Simulation summary

Within r2SCAN, BaSrAl4Te4Se4 (C222) is found to have a calculated direct band gap of 2.921 eV.
NiCo2Fe5 (No. 160) (+3.6% biaxial strain parallel to (0001)) was studied in r2SCAN, where its lattice strain perpendicular to the (0001) planes equals -1.630 %.
Ag3Pt4 (No. 146) was studied in PET-OMAD-S (machine-learned potential), where its ΔEf equals 0.0 eV/atom.
Within r2SCAN+rVV10, NiCr8 (No. 139) is found to have a density of states within about 0.2 eV of the Fermi energy of 1.090 states/eV per atom.
In7Te (No. 225) was studied in LDA (remark: doubtful: the k-mesh, or the interpolation on it, may be too coarse), where its density of states within about 0.2 eV of the Fermi energy equals 0.377 states/eV per atom.
Sn3In4 (No. 166) was studied in MS1, where its density of states within about 0.2 eV of the Fermi energy equals 0.533 states/eV per atom.
Within PBEsol, Cu2BaGe (No. 194) is found to have a density of states within about 0.2 eV of the Fermi energy of 0.408 states/eV per atom.
Within r2SCAN, epsilon-InAu3 is found to have a cell parameter a of 4.698 Å, a unit-cell edge length b of 6.025 Å, a lattice parameter c of 5.214 Å, a crystallographic density Dx of 15.88 g/cc, a ⟨dNN⟩ of 2.915 Å and a minimum distance from In to its nearest neighbors of 2.914 Å. As measured, it has a = 4.746, b = 5.864, c = 5.168 Å (X-ray diffraction, on the paper's own axes).